Calculated properties

Al$_{2}$As$_{3}$GaSi$_{2}$ (Pmn2$_{1}$) / HSE06 / theoretical electronic band gap 1.64 eV
CaHfN$_{2}$ (I4$_{1}$/amd) / r²SCAN / formation energy -1.70 eV per atom
Ni2Sn (P63/mmc), (11-20) surface, no spin / PBEsol / electron work function 4.64 eV
FMg$_{16}$O$_{31}$Si$_{7}$Y (R3m) / r2SCAN0 / formation energy -3.11 eV per atom
Ba$_{3}$O$_{6}$Ti (I4/mcm) / r²SCAN / magnetization M 0.00 μB/atom
NiSi$_{2}$Zr (P4/nmm) / r²SCAN (remark: the magnetic order is undecided) / largest atomic magnetic moment 0.42 μ_B / saturation magnetic polarisation J$_{s}$ 0.00 T / unsigned degree of spin polarisation at E$_{F}$ 0.00 % / FM stabilisation energy against the most favourable competing order -1 meV per magnetic atom
VZn (Cmme), (001) surface plane / r²SCAN / electron work function 5.04 eV
ThCr2Si2-type As$_{2}$BaRu$_{2}$, (001) surface plane / r²SCAN / surface formation energy 0.68 J m⁻²
La$_{4}$N$_{39}$Ti$_{26}$ (C2/m), (001) surface plane / r²SCAN / electron work function 2.87 eV
Ag$_{3}$Au$_{7}$K$_{2}$ (Imm2) / r²SCAN / formation energy -0.21 eV per atom
GeS (P213), N on S's site / the study of a defect (r2SCAN+rVV10, against HSE06's band edges, with one trapped carrier's self-interaction removed) / mid-gap defect formation energy in the most favourable chemical-potential limit 1.57 eV
Ba3AgS2 (Cmcm) / r2SCAN+rVV10 / formation energy -1.68 eV per atom
Al3VO6 (R32) / r2SCAN+U / formation energy -3.15 eV per atom
CaRh$_{3}$Zn$_{2}$ (P6/mmm) / PBEsol / magnetization M 0.00 μB/atom
Ir6ZnAl5 (Cmmm) / r²SCAN / Young's modulus of elasticity 349 GPa
Ba$_{3}$FeO$_{8}$Si$_{2}$ (C2/m) / r²SCAN / V/N 14.4 Å³ per atom
K10NaLa9H2O18 (C2/m) / r²SCAN / bulk modulus 61 GPa
InNaS$_{2}$ (R-3m) / HSE06 / theoretical electronic band gap 2.81 eV [measured: band gap 2.3 eV]
Hf$_{7}$O$_{15}$Sr (P-1) / r²SCAN / formation energy -3.70 eV per atom
Al$_{13}$Cu$_{2}$Ge$_{2}$Ni$_{12}$ (P-3m1) / r²SCAN / V/N 12.2 Å³ per atom
Cd3Zn7Cl16 (P21/m) / DD-r2SCANH with spin-orbit coupling / theoretical electronic band gap 3.85 eV
ScTiW$_{2}$ (Fm-3m), (311) surface plane / r²SCAN / surface formation energy 1.36 J m⁻²
O$_{4}$SiSr$_{2}$ (Pnma), (100) surface plane / r²SCAN / surface formation energy 1.02 J m⁻²
OPd (Fm-3m) / r²SCAN / V/N 11.5 Å³ per atom [measured: OPd (P42/mmc): volume 12.23 Å³/atom (diffraction)]